Simulation summary

Calculations on Ga2AlPAs2 (space group P3m1) (-0.75% biaxial strain in the (0001) plane) with r2SCAN (remark: without LO-TO splitting) yield a highest-frequency Γ mode without LO–TO splitting of 424 cm⁻¹.
With r2SCAN+D3(BJ)-ATM, we obtain for 10H-zinc sulfide (space group P63mc) a lowest zone-center optical phonon frequency (negative if imaginary) of 27.79 cm⁻¹, a mean high-frequency relative permittivity of 5.424, a mean long-wavelength refractive index of 2.329 and a ne − no of 0.005. Experiment gives ZnS (F-43m) a refractive index of 2.37 (at 589 nm). Experiment gives ZnS (phase not stated) an electronic permittivity of 5.07 (square of refractive index, labelled sodium D line). Experiment gives ZnS (wurtzite, P63mc) a size of the birefringence of 0.004 (single crystal, at 1400 nm).
Calculations on CdHgZn2Se4 (space group P-42m) with HSE06 yield a volume of 26 Å3/atom.
Calculations on Mg2CuAlSe4 (space group I-42m) (+3% (100) biaxial strain, out-of-plane dimension fixed) with DD-r2SCANH yield a calculated bandgap energy of 3.0 eV.
Calculations on CdSe (cadmium selenide) (space group P3121) with r2SCAN yield a crystallographic density Dx of 6.271 g/cm3, a mean nearest-neighbour distance of 2.645 angstrom, a length of lattice vector a of 4.209 angstrom, a lattice constant c of 9.908 angstrom and an average nearest-neighbor distance at the 4-coordinate Se site of 2.696 angstrom. Measurements on CdSe (hexagonal, P63mc) find a density of 5.68 g/cm³ (single crystal, 293 K).
Calculations on NaHgBiF6 (space group P3) with vdW-DF3-opt1 yield a volume of 13 Å3/atom.
With HSE06, we obtain for MgTe (magnesium telluride) (space group F-43m) a calculated bandgap energy of 3.3 eV. Experiment gives it a band gap of 3.5 eV (quoted in the Experimental column of Table 1).
Calculations on RaCaSe2 (space group R-3m) with PBEsol yield a B0 of 43 GPa.
With SevenNet-l3i5 (machine-learned potential), we obtain for CoPt2Ni (space group P2/m) a G_Hill of 74.81 GPa, a Hill-averaged Young's modulus of 203.8 GPa, a Hill-averaged Poisson ratio of 0.362, a polycrystalline longitudinal sound velocity of 4.719 km/s, a vt (polycrystal) of 2.194 km/s and a Debye temperature from elastic wave velocities of 308.5 K.
With r2SCAN, we obtain for Ga6N2P3As (space group P3m1) a calculated bandgap energy of 0.0 eV.
Calculations on ScIn2AlN4 (space group I-4) with AM05 yield a calculated bandgap energy of 1.8 eV.
With HISS, we obtain for Ni2AuSi (space group P4/mmm) an electronic DOS in a window of about ±0.2 eV centered on the Fermi energy of 0.299 states/eV per atom and a mean Fermi speed of 6.920 10⁵ m/s.
With WC, we obtain for In2Ga2AsP3 (space group C2) (remark: doubtful: it includes the strain energy of another functional's geometry) an enthalpy of mixing ΔH_mix from the I-42d end members InGaP2 and InGaAs2 of 3.415 meV atom⁻¹.
Calculations on 3C-SiC (space group F-43m) (+2.25% shear strain between [110] and [001]) with AK13 yield a mean high-frequency relative permittivity of 6.392 and a mean long-wavelength refractive index of 2.528. When unstrained SiC (3C, F-43m) is measured, the electronic permittivity is 6.52 (index squared extrapolated to zero photon energy, refractive index extrapolation). When unstrained SiC (cubic, F-43m) is measured, the refractive index is 2.65 (at 589 nm).
Calculations on tetragonal rutile tin dioxide (P = 4.5 GPa) with HSE06 (remark: without LO-TO splitting) yield a highest-frequency Γ mode without LO–TO splitting of 802 cm⁻¹. Experimentally, SnO2 (rutile, P42/mnm) at ambient pressure has a highest zone-centre phonon of 779.2 cm⁻¹ (powder, Raman).
Calculations on BeCd2ZnTe4 (space group R3m) with PBEsol yield an elastic stiffness c13 of 30.65 GPa, an elastic stiffness c33 of 92.08 GPa, an elastic stiffness c44 of 16.30 GPa, a Hill-averaged Poisson ratio of 0.321, a polycrystalline longitudinal sound velocity of 3.531 km/s and a vt (polycrystal) of 1.814 km/s.
With PET-OMat-S (machine-learned potential), we obtain for SnSi11 (space group P-4m2) a G_Hill of 53.58 GPa, a Hill-averaged Young's modulus of 131.6 GPa, an elastic stiffness c11 of 160.8 GPa, an elastic stiffness c12 of 28.34 GPa, an elastic stiffness c13 of 52.34 GPa and an elastic stiffness c33 of 137.2 GPa.
Calculations on wurtzite gallium phosphide with HSE06 yield a calculated bandgap energy of 2.2 eV. In the lab, GaP (P63mc) shows a band gap of 2.19 eV (nanostructure, film, 10 K, photoluminescence excitation).
Calculations on Ba3AsBr3 (space group Pm-3m) with PBEsol (remark: doubtful) yield a total (electronic + ionic) dielectric constant of 14.
Calculations on ZrSn2S3Se3 (space group P3m1) with r2SCAN+D3(BJ) yield a calculated bandgap energy of 0.9 eV.
With DD-RSH-CAM, we obtain for InAl3SbAs3 (space group P3m1) ((10-10) in-plane biaxial strain of -1.5%) a calculated minimum direct band gap of 1.165 eV.
With r2SCAN, we obtain for CsScSe2 (space group C2/c) a calculated bandgap energy of 2.4 eV.
Calculations on AgCuTl2S4 (space group I-42m) ((001) in-plane biaxial strain of +1.2%) with PBEsol yield a lowest zone-center optical phonon frequency (negative if imaginary) of 43.63 cm⁻¹.
With LDA, we obtain for Sc3CPb (space group Pm-3m) (fixed Sc3BPb cell) an electronic DOS in a window of about ±0.2 eV centered on the Fermi energy of 0.535 states/eV per atom.